With GGA-PBEsol, we obtain for AlSb in I-4m2 (remark: doubtful: the cell is unstable against strain in DFT) an elastic stiffness coefficient c11 of 61.93 GPa, an elastic stiffness coefficient c12 of 108.9 GPa, an elastic stiffness coefficient c13 of 38.89 GPa, an elastic stiffness coefficient c33 of 109.4 GPa and an elastic stiffness coefficient c44 of 23.06 GPa. With PET-OMAD-S (machine-learned potential), we obtain for Na5Cl4I in P4/mmm an elastic stiffness coefficient c11 of 30.38 GPa, an elastic stiffness coefficient c12 of 19.60 GPa, an elastic stiffness coefficient c13 of 3.85 GPa, an elastic stiffness coefficient c33 of 67.90 GPa and an elastic stiffness coefficient c44 of -6.37 GPa. Calculations on Mg2PtPb in P63/mmc with EAM (force field) yield an elastic stiffness coefficient c11 of 64.21 GPa, an elastic stiffness coefficient c12 of 70.57 GPa, an elastic stiffness coefficient c13 of 27.87 GPa, an elastic stiffness coefficient c33 of 70.65 GPa and an elastic stiffness coefficient c44 of 9.51 GPa. Calculations on CsRbAuInCl6 in F-43m with PET-MAD-S 1.6 (machine-learned potential) yield an elastic stiffness coefficient c11 of -136.5 GPa, an elastic stiffness coefficient c12 of 116.8 GPa and an elastic stiffness coefficient c44 of 10.14 GPa. Calculations on Nb3GeS4O in P-6m2 with CHGNet 0.3.0 (machine-learned potential) yield an elastic stiffness coefficient c11 of 114.1 GPa, an elastic stiffness coefficient c12 of 123.9 GPa, an elastic stiffness coefficient c13 of 56.25 GPa, an elastic stiffness coefficient c33 of 266.2 GPa and an elastic stiffness coefficient c44 of 28.18 GPa. Calculations on SrAl2TiO6 in P4/mmm with rigid-ion Morse (force field) yield an elastic stiffness coefficient c11 of 207.1 GPa, an elastic stiffness coefficient c12 of 224.2 GPa, an elastic stiffness coefficient c13 of 131.5 GPa, an elastic stiffness coefficient c33 of 314.6 GPa and an elastic stiffness coefficient c44 of 36.43 GPa. With SevenNet-0 (machine-learned potential), we obtain for BaMgF4 in R-3m (remark: doubtful: the cell is unstable against strain in DFT) an elastic stiffness coefficient c11 of 34.14 GPa, an elastic stiffness coefficient c12 of 96.46 GPa, an elastic stiffness coefficient c13 of 58.08 GPa, an elastic stiffness coefficient c33 of 115.3 GPa and an elastic stiffness coefficient c44 of 34.79 GPa. Calculations on TiCoAl2 in I4/mmm with EAM (force field) (remark: doubtful: it relaxed to a cell whose proportions differ from the given one's by over 8%) yield an elastic stiffness coefficient c11 of 156.6 GPa, an elastic stiffness coefficient c12 of 17.48 GPa, an elastic stiffness coefficient c13 of 79.10 GPa, an elastic stiffness coefficient c33 of 180.9 GPa and an elastic stiffness coefficient c44 of 38.08 GPa. With SevenNet-0 (machine-learned potential), we obtain for YGaAl4N6 in P3m1 an elastic stiffness coefficient c11 of 272.8 GPa, an elastic stiffness coefficient c12 of 114.8 GPa, an elastic stiffness coefficient c13 of 103.2 GPa, an elastic stiffness coefficient c33 of 286.7 GPa and an elastic stiffness coefficient c44 of -28.04 GPa. With PBE+D3(BJ), we obtain for LiAsO2 in P3m1 (remark: doubtful: the cell is unstable against strain in DFT) an elastic stiffness coefficient c11 of 98.03 GPa, an elastic stiffness coefficient c12 of 122.0 GPa, an elastic stiffness coefficient c13 of 29.07 GPa, an elastic stiffness coefficient c33 of 104.2 GPa and an elastic stiffness coefficient c44 of 22.92 GPa. With DFT-LDA, we obtain for B2 SiCo (remark: doubtful: the cell is unstable against strain in DFT) an elastic stiffness coefficient c11 of 227.7 GPa, an elastic stiffness coefficient c12 of 237.6 GPa and an elastic stiffness coefficient c44 of 77.22 GPa. With vdW-DF-cx, we obtain for PbTiSb2 in R3m (remark: doubtful) an elastic stiffness coefficient c11 of 42.81 GPa, an elastic stiffness coefficient c12 of 40.84 GPa, an elastic stiffness coefficient c13 of 35.16 GPa, an elastic stiffness coefficient c33 of 39.30 GPa and an elastic stiffness coefficient c44 of -7.11 GPa. With PET-OMat-S (machine-learned potential), we obtain for LuPtCd2 in P4/mmm an elastic stiffness coefficient c11 of 109.7 GPa, an elastic stiffness coefficient c12 of 117.2 GPa, an elastic stiffness coefficient c13 of 52.16 GPa, an elastic stiffness coefficient c33 of 117.4 GPa and an elastic stiffness coefficient c44 of 26.50 GPa. Calculations on Co3Au3Sn2 in R-3m with PET-OMat-S (machine-learned potential) (remark: doubtful: it relaxed to a cell whose proportions differ from the given one's by over 8%) yield an elastic stiffness coefficient c11 of 166.0 GPa, an elastic stiffness coefficient c12 of 87.29 GPa, an elastic stiffness coefficient c13 of 85.04 GPa, an elastic stiffness coefficient c33 of 65.21 GPa and an elastic stiffness coefficient c44 of 22.13 GPa. Calculations on GaScO3 in R3m with MACE-MPA-0 (machine-learned potential) (remark: doubtful: the cell is unstable against strain in DFT) yield an elastic stiffness coefficient c11 of 221.7 GPa, an elastic stiffness coefficient c12 of 218.9 GPa, an elastic stiffness coefficient c13 of 64.18 GPa, an elastic stiffness coefficient c33 of 238.9 GPa and an elastic stiffness coefficient c44 of 45.62 GPa. With PET-OMat-S (machine-learned potential), we obtain for Sn2HgSeTe2 in P3m1 an elastic stiffness coefficient c11 of 50.96 GPa, an elastic stiffness coefficient c12 of 39.06 GPa, an elastic stiffness coefficient c13 of 36.60 GPa, an elastic stiffness coefficient c33 of 55.88 GPa and an elastic stiffness coefficient c44 of -5.76 GPa. Calculations on PbSi2C2Sn in P3m1 with PET-OMAD-S (machine-learned potential) yield an elastic stiffness coefficient c11 of 179.4 GPa, an elastic stiffness coefficient c12 of 59.75 GPa, an elastic stiffness coefficient c13 of 28.41 GPa, an elastic stiffness coefficient c33 of 113.3 GPa and an elastic stiffness coefficient c44 of -9.24 GPa. With EAM (force field), we obtain for B2 NiAl in Pm-3m an elastic stiffness coefficient c11 of 114.1 GPa, an elastic stiffness coefficient c12 of 95.90 GPa, an elastic stiffness coefficient c13 of 95.31 GPa, an elastic stiffness coefficient c33 of 75.04 GPa and an elastic stiffness coefficient c44 of 64.42 GPa. In experiments on NiAl (Pm-3m), the C11 is 204.6 GPa (single crystal), the C12 is 143.2 GPa (B2) and the C44 is 116.8 GPa (single crystal). With MACE-MPA-0+D3(BJ) (machine-learned potential), we obtain for La2YScO6 in P3m1 (remark: doubtful: the cell is unstable against strain in DFT) an elastic stiffness coefficient c11 of 90.91 GPa, an elastic stiffness coefficient c12 of 244.6 GPa, an elastic stiffness coefficient c13 of 101.0 GPa, an elastic stiffness coefficient c33 of 148.5 GPa and an elastic stiffness coefficient c44 of 48.11 GPa. With PET-OMat-S (machine-learned potential), we obtain for ordered Sn0.5Ge0.5N in R3m an elastic stiffness coefficient c11 of 206.5 GPa, an elastic stiffness coefficient c12 of 63.83 GPa, an elastic stiffness coefficient c13 of -1.20 GPa, an elastic stiffness coefficient c33 of -0.35 GPa and an elastic stiffness coefficient c44 of -0.13 GPa. With GGA-PBE, we obtain for TiO2 in P42/nmc (remark: doubtful: the cell is unstable against strain in DFT) an elastic stiffness coefficient c11 of 204.2 GPa, an elastic stiffness coefficient c12 of 356.0 GPa, an elastic stiffness coefficient c13 of 55.38 GPa, an elastic stiffness coefficient c33 of 117.1 GPa and an elastic stiffness coefficient c44 of -136.1 GPa. Calculations on MoCoNi2 in F-43m with SevenNet-l3i5 (machine-learned potential) yield an elastic stiffness coefficient c11 of 168.8 GPa, an elastic stiffness coefficient c12 of 238.0 GPa and an elastic stiffness coefficient c44 of 88.90 GPa. With r²SCAN, we obtain for Ca2H3PO6 in P-62m (remark: doubtful: the cell is unstable against strain in DFT) an elastic stiffness coefficient c11 of 119.9 GPa, an elastic stiffness coefficient c12 of 64.78 GPa, an elastic stiffness coefficient c13 of 34.39 GPa, an elastic stiffness coefficient c33 of 119.2 GPa and an elastic stiffness coefficient c44 of -34.46 GPa. With PET-OMat-S (machine-learned potential), we obtain for SrCN2 in R-3m an elastic stiffness coefficient c11 of -112.0 GPa, an elastic stiffness coefficient c12 of 372.6 GPa, an elastic stiffness coefficient c13 of 71.39 GPa, an elastic stiffness coefficient c33 of 375.5 GPa and an elastic stiffness coefficient c44 of 0.33 GPa. With r2SCAN+rVV10, we obtain for face-centered cubic Mo (remark: doubtful: the cell is unstable against strain in DFT) an elastic stiffness coefficient c11 of 96.55 GPa, an elastic stiffness coefficient c12 of 338.6 GPa and an elastic stiffness coefficient c44 of -27.67 GPa. With PET-MAD-S 1.6 (machine-learned potential), we obtain for YLuAl4C4 in P4/m an elastic stiffness coefficient c11 of -2010 GPa, an elastic stiffness coefficient c12 of 2500 GPa, an elastic stiffness coefficient c13 of 2.55 GPa, an elastic stiffness coefficient c33 of 106.4 GPa and an elastic stiffness coefficient c44 of 9.04 GPa. Calculations on NbN in Fm-3m with GGA-PBEsol (remark: doubtful) yield an elastic stiffness coefficient c11 of 714.9 GPa. When NbN (Fm-3m) is measured, the C11 is 608 GPa (295 K, neutron scattering). Calculations on Ru in Im-3m with GGA-PBE (remark: doubtful: the cell is unstable against strain in DFT) yield an elastic stiffness coefficient c11 of 45.99 GPa, an elastic stiffness coefficient c12 of 397.0 GPa and an elastic stiffness coefficient c44 of 173.7 GPa. Calculations on zinc-blende PbSe with DFT-LDA (remark: doubtful: the cell is unstable against strain in DFT) yield an elastic stiffness coefficient c11 of 38.87 GPa, an elastic stiffness coefficient c12 of 37.65 GPa and an elastic stiffness coefficient c44 of -9.46 GPa. Calculations on CaHgGeSe3 in P-6 with PET-OMat-S (machine-learned potential) yield an elastic stiffness coefficient c11 of 21.80 GPa, an elastic stiffness coefficient c12 of 28.19 GPa, an elastic stiffness coefficient c13 of 9.75 GPa, an elastic stiffness coefficient c33 of 33.55 GPa and an elastic stiffness coefficient c44 of 4.49 GPa. Calculations on ordered GaSn0.75Si0.25 in I-42m with PET-OMAD-S (machine-learned potential) yield an elastic stiffness coefficient c11 of 85.96 GPa, an elastic stiffness coefficient c12 of 47.16 GPa, an elastic stiffness coefficient c13 of 35.62 GPa, an elastic stiffness coefficient c33 of 98.44 GPa and an elastic stiffness coefficient c44 of 4.69 GPa. With rev-vdW-DF2, we obtain for PbSnSe2 in P4mm (remark: doubtful: the cell is unstable against strain in DFT) an elastic stiffness coefficient c11 of 21.54 GPa, an elastic stiffness coefficient c12 of 76.92 GPa, an elastic stiffness coefficient c13 of 16.59 GPa, an elastic stiffness coefficient c33 of 32.71 GPa and an elastic stiffness coefficient c44 of 2.57 GPa.